Simulation summary

compound  space group  system  method  remark  result  experiment
HgTeSe2  -  S substituting for Se in a sheet, 1 in 24  r2SCAN+D3(BJ)-ATM  -  substitution energy -0.02 eV  -
ZrNiGe2  P4/nmm  -  DFT-PBEsol  -  average DOS within approximately ±0.4 eV of the Fermi level 0.635 states/eV per atom  -
gallium aluminum phosphide (Ga2AlP3)  Cc  (0 1 0) facet, 17.3 Å film  DFT (LDA)  -  calculated minimum direct energy gap 1.578 eV  -
Zn5Hg3SSe7  Pm  neutral lithium interstitial, 32-atom cell, from the pure elements  DFT-r2SCAN  -  energy of formation -0.29 eV  -
In2PAs  Pca21  -  DFT-PBEsol  -  bulk modulus K 60 GPa  -
RbCoCl3  P63/mmc  -  PBEsol+U  -  maximum local spin moment 2.645 Bohr magnetons  ordered moment = 3.19 μB (for Co, 1.5 K, neutron powder diffraction)
Ge3N4  P31c  rhodium substituting for germanium (site 2 of 2), 1 in 12  DFT-HSE06  -  unit-cell parameter a 8.287 angstrom; lattice constant c 5.923 angstrom; average distance from the dopant site to its 4 nearest neighbors 1.924 angstrom; volumetric strain based on volume per atom 1.473 %  -
MnCd7As16  C2  middle pair  DFT-r2SCAN  -  net μ_spin per cell 10 Bohr magnetons; maximum local spin moment 4.469 Bohr magnetons; pair binding energy (negative = bound) -0.020 eV  -
MgPd2Ga intermetallic  P4/mmm  neutral antisite magnesium on the palladium sublattice, 32-atom cell  r2SCAN+rVV10  -  average DOS within approximately ±0.4 eV of the Fermi level 0.359 states/eV per atom  -
CaPdCuZn intermetallic  R3m  strontium substituting for calcium, 1 in 8  WC  -  average DOS within approximately ±0.4 eV of the Fermi level 0.411 states/eV per atom  -
HfZrGa6 intermetallic  P4/mmm  neutral antisite hafnium on the gallium sublattice (next to 8 Ga and 4 Zr), 32-atom cell  DFT-HSE06  -  average DOS within approximately ±0.4 eV of the Fermi level 0.309 states/eV per atom  -
calcium cadmium oxide (Ca2CdO3)  Immm  (0 0 1) facet, 20.0 Å film  DFT-PBEsol  -  EA 1.95 eV  -
magnesium tin zinc oxide (MgSnZn2O4)  Pmm2  neutral tin vacancy, 32-atom cell  r2SCAN+D3(BJ)  doubtful  net μ_spin per cell 0.444 Bohr magnetons; maximum local spin moment 0.070 Bohr magnetons  -
Y4Ba4SbAs3  Amm2  -  DFT-r2SCAN  -  average DOS within approximately ±0.4 eV of the Fermi level 1.018 states/eV per atom; energy of mixing ΔE_mix (reference states: BaYAs and BaYSb, both in space group I4/mmm) 10.50 meV/atom  -
LaAg2Al2  P4/nmm  (100) surface, 6.6 Å film  DFT-PBEsol  -  work function 3.67 eV  -
MnSn2O2Cl2  C2/m  sheet, 2 layers  vdW-DF-cx  not the ground state  calculated bandgap 1.10 eV  -
calcium tin oxide (CaSn2O4)  Imma  sodium substituting for calcium, 25% Na  DFT-HSE06  doubtful: a missing or small moment may come from starting with too little spin, or none  calculated largest gap near EF 2.114 eV; calculated energy gap between occupied and unoccupied states 0.000 eV  -
Cs4H2FBr  Pmmm  -  HSEsol  doubtful: it includes the strain energy of another functional's geometry  energy of mixing ΔE_mix (reference states: Cs4H3Br and Cs4F3Br, both in space group Pmmm) -10.05 meV/atom  -
KZnP  P63/mmc  (11-20) surface, 6.1 Å film  DFT-HSE06  -  calculated minimum direct energy gap 1.772 eV  -
Ge2SSe  -  neutral Se vacancy in a sheet, 32-atom cell  DFT-PBEsol  -  calculated largest gap near EF 0.693 eV; calculated energy gap between occupied and unoccupied states 0.693 eV  -
CaSb2F12  -  freestanding sheet  DFT-PBEsol  -  EA 5.54 eV  -
SrIn5 intermetallic  P6/mmm  -  DFT-PBEsol  -  atomic volume 26.7 Å^3/atom  -
CdI2-type HfS2  -  -  r2SCAN+D3(BJ)  -  calculated largest gap near EF 1.380 eV; calculated energy gap between occupied and unoccupied states 1.380 eV  band gap = 1.96 eV (1T octahedral layered)
PtIn2 intermetallic  Fm-3m  (3 1 1) facet, 7.7 Å film  N12  -  average DOS within approximately ±0.2 eV of the Fermi level 0.510 states/eV per atom  -
Zr3Rh2NiGa3 intermetallic  P-62m  (10-10) facet, 6.2 Å film  BEEF-vdW  -  work function 3.95 eV  -
CaScTiPt2 intermetallic  I-4m2  -  rev-vdW-DF2  -  formation energy -0.90 eV atom⁻¹  -
sodium bismuth hafnium oxide (NaBiHf2O6)  R3  phosphorus substituting for oxygen (2-fold site), 1 in 18  DFT-PBEsol  -  net μ_spin per cell 1 Bohr magnetons; maximum local spin moment 0.501 Bohr magnetons  -
Bi2Sb2Se3Te3  C2/m  neutral native selenium interstitial, 30-atom cell  B1WC  -  calculated largest gap near EF 0.818 eV; calculated energy gap between occupied and unoccupied states 0.818 eV  -
ZrGeO4  I41/a  Ca substituting for Zr, 1 in 4  DFT-r2SCAN  -  net μ_spin per cell 2 Bohr magnetons; maximum local spin moment 0.229 Bohr magnetons  -
NiCu intermetallic  Pmma  -  DFT-PBEsol  -  atomic volume 10.8 Å^3/atom  -
LaNa2SbTe4  P2/m  neutral antisite lanthanum on the antimony sublattice, 32-atom cell, from the pure elements  DFT-r2SCAN  -  energy of formation -4.65 eV  -
BaPd5  P6/mmm  Au substituting for Pd (8-fold site), 1 in 30  DFT-PBEsol  -  substitution energy -0.39 eV  -